Computed values

At the PBEsol level, TiAuSi2 in P4/mmm shows a volume of 14.7 Å³/atom.

At the PBEsol level, calcite CaCO3 in R-3c (at 2.5 GPa) shows a volume of 11.8 Å³/atom. When CaCO3 (R-3c) at ambient pressure is measured, the volume is 12.14 Å³/atom (diffraction).